Q: What does EAM (force field) give for PtCo2 (#63) (remark: without LO-TO splitting)?
A: The highest zone-center phonon frequency is 265 cm-1.

As measured, Na3AlP2 (Ibam) has a volume of 22.63 Å³/atom (diffraction).
Task: estimate the DFT-PBEsol result for Na3AlP2 (#72).
Answer: volume 22 Å³/atom

Q: What does WC give for ZrAgIn (#216)?
A: The volume is 22 Å³/atom.

Task: estimate the DFT-r2SCAN result for NbW3CN3 (Amm2).
Answer: electron-phonon coupling constant λ 0.622 and electrons' mean free path at 300 K 5.350 nm

Q: What does DFT-r2SCAN give for ZrRh2Pd (#123) (on the lattice of TiRh2Pd)?
A: The mean distance to the nearest neighbour is 2.703 Å and the mean distance from the Zr site to its 12 nearest neighbours is 2.717 Å.

Q: What does DFT-HSE06 give for SrBiAsO6 (#149) (+2.4% biaxial strain in the (0001) plane, other dimensions held)?
A: The mean distance to the nearest neighbour is 1.973 Å, the shortest distance from Sr to its first shell of neighbours is 2.608 Å and the longest distance from Sr to its first shell of neighbours is 2.608 Å.

Task: estimate the HSE12 result for KCuSe (#194).
Answer: calculated smallest direct gap 1.695 eV

Q: What does DFT-PBEsol give for Au2CuSbS4 (#121)?
A: The elastic constant C33 is 90.31 GPa, the elastic constant C44 is 14.97 GPa, the Poisson's ratio (Hill average) is 0.438, the longitudinal speed of sound in a polycrystal is 3.675 km/s, the transverse speed of sound in a polycrystal is 1.223 km/s and the elastic Debye temperature is 148.8 K.

Q: What does DFT-r2SCAN give for Zn3CdHg2Se4Te2 (#8)?
A: The mean distance from Cd to its 4 nearest neighbours is 2.661 Å and the mean distance from Zn to its 4 nearest neighbours is 2.554 Å.

Q: What does DFT-PBEsol give for Cd2Be2S3Se (#160)?
A: The lowest optical phonon at the zone centre (negative if imaginary) is 33.10 cm⁻¹, the mean electronic relative permittivity is 6.142, the long-wavelength refractive index (mean over directions) is 2.478 and the birefringence (extraordinary less ordinary index) is 0.096.

Q: What does PET-MAD-S 1.6+D3(BJ) (machine-learned potential) give for 1T-HfSe2 (#164) (+0.8% uniaxial strain along [1-100])?
A: The energy relative to the unstrained cell is 0.509 meV/atom and the uniaxial stress, positive in tension is 0.843 GPa.

Task: estimate the PET-MAD-S 1.6 (machine-learned potential) result for YScAs (#129).
Answer: shear modulus (Hill average) 57.39 GPa, Young's modulus (Hill average) 137.8 GPa, elastic constant C11 137.2 GPa, elastic constant C12 60.87 GPa, elastic constant C13 33.60 GPa and elastic constant C33 160.7 GPa

Q: What does DFT-r2SCAN give for Ca4ZnO5 (#79) (+1.8% shear strain between [001] and [110])?
A: The energy relative to the unstrained cell is 0.970 meV/atom and the shear stress is 1.327 GPa.

Task: estimate the DFT-HSE06 result for TiTaSi (I4/mmm).
Answer: calculated band gap 0.0 eV

Task: estimate the DFT-PBEsol result for Cu2ZnHfS4 (#121) (+1.6% biaxial strain in the (001) plane, other dimensions held) (remark: without LO-TO splitting).
Answer: highest zone-center phonon frequency 358 cm-1

Task: estimate the PET-MAD-S 1.6+D3(BJ) (machine-learned potential) result for H5NI2 (Imm2).
Answer: formation energy -0.4 eV/atom